Simulation summary

Formula	Symmetry	Case	Functional	Remark	Result	experimental value
K₄Na₂AsBi	P-6m2, No. 187	Se_Bi, 1 out of 4	r²SCAN+D3(BJ)	doubtful	net spin moment of the cell 0.477 μB; largest spin moment on one atom 0.006 μB	-
Pt₄CuSn (010) surface	C2/m, No. 12	9.4-Å-thick slab	r²SCAN+SOC	-	density of states within about 0.2 eV of the Fermi level 0.627 states/eV per atom	-
Rb₃K₂CuAsP	R3m, No. 160	-	r²SCAN+D4+SOC	doubtful	hole mass (harmonic mean over directions) 1.445 m_e	-
TaCoAl₅	P4/mmm, No. 123	neutral Ta_Al (12-fold site), supercell size: 28 atoms	HSE06	-	density of states within about 0.4 eV of the Fermi level 0.361 states/eV per atom	-
CuHgF₅	P-1, No. 2	neutral V_F (next to 2 Cu), pure-element reservoirs, 28-atom supercell	SevenNet-l3i5 (machine-learned potential)	doubtful	formation energy 1.04 eV	-
Ba₂SrV₂O₈	R-3m, No. 166	-	HSE06+BSE	-	binding energy of the lowest direct exciton 1.988 eV; energy of the lowest bright exciton 4.106 eV; refractive index at 589 nm with excitons 1.986	-
SrZn₂P₂	P-3m1, No. 164	neutral V_Zn, supercell size: 30 atoms	HSE06	-	calculated widest gap near the Fermi level 1.264 eV; calculated gap between filled and empty levels 0.000 eV	SrZn2P2 (P-3m1): optical gap = 1.7 eV (an indirect gap, at an unstated temperature, from a diffuse-reflectance Tauc plot, on a powder)
WMo2Se3Te3	Cm	-	MS0	-	hole mass (harmonic mean over directions) 1.254 m_e	-
ScHfAl₄	F-43m, No. 216	-	PBEsol	-	density of states within about 0.4 eV of the Fermi level 0.410 states/eV per atom	-
MgB₂	-	(10-11) surface slab, film thickness ~11 Å	PBEsol	-	work function 3.61 eV	-
Ta₃CrAl₂C₂	P3m1, No. 156	neutral Cr_Al (12-fold site), supercell size: 32 atoms	HISS	-	density of states within about 0.4 eV of the Fermi level 0.222 states/eV per atom; spin polarisation near the Fermi level 7.00 %; net spin moment of the cell 12.52 μB; largest spin moment on one atom 3.835 μB	-
Sr₂PdCuAs₂	P-6m2, No. 187	neutral As_Cu, supercell size: 24 atoms	r2SCAN	doubtful	density of states within about 0.4 eV of the Fermi level 0.241 states/eV per atom	-
Cs₄IrRhBr₁₀	I4/mmm, No. 139	-	HSE06	-	largest spin moment on one atom 0.003 μB	-
Ir₃NiSi₂	P-4m2, No. 115	neutral Ir_Si, supercell size: 24 atoms	PBEsol	-	density of states within about 0.4 eV of the Fermi level 0.660 states/eV per atom	-
MgCdSeTe	R3m, No. 160	-	GW (G0W0 from PBEsol)	-	calculated band gap 1.83 eV	-
Rb₂Ti₆O₁₃	C2/m, No. 12	neutral V_O (site 6 of 7), pure-element reservoirs, 42-atom supercell	HSE06	-	formation energy 5.52 eV	-
Ca4Zn4As3PH4	Cm	-	r2SCAN	-	volume 17.6 Å³ per atom	-
Y2SSeH2	P-3m1	(11-20) surface, 9.4 Å film	r²SCAN+rVV10	-	calculated smallest direct gap 2.350 eV	-
HfTi2NbN4	P4mm	Sn substituting for Ti (site 1 of 2), 1 in 8	PBEsol	-	substitution energy 6.51 eV	-
Pt5Zn3	Cmmm	neutral Zn-on-Pt antisite (site 1 of 3), 32-atom cell, Pt-rich	PBEsol	-	formation energy 0.30 eV	-
GaAlSeS	P3m1, No. 156	-	rVV10	-	hole mass (harmonic mean over directions) 0.375 m_e; shear modulus (Hill average) 17.82 GPa; Young's modulus (Hill average) 45.28 GPa; elastic constant C11 97.57 GPa; elastic constant C12 26.68 GPa	-
ScIr₂In	P4/mmm, No. 123	-	HSE06	-	density of states within about 0.4 eV of the Fermi level 0.159 states/eV per atom	-
As₂O₃	P2₁, No. 4	2D slab, 2-layer-thick film	HSE12	-	calculated smallest direct gap 5.470 eV	bulk As2O3 (monoclinic, P21/c): band gap = 4.0 eV
Pd5Al6	C2/m	neutral Pd vacancy (site 1 of 3), 33-atom cell, Al-rich	HSE06	doubtful: it includes the strain energy of another functional's geometry	formation energy 0.42 eV	-